According to HSE, Ag5BiO4 (P21/c) has a volume of 17.1 Å³/atom. Experiment gives it a volume of 16.38 Å³/atom (diffraction).
According to r²SCAN, the (310) surface of Ga2Te5 (I4/m) has a surface energy of 0.25 J/m2.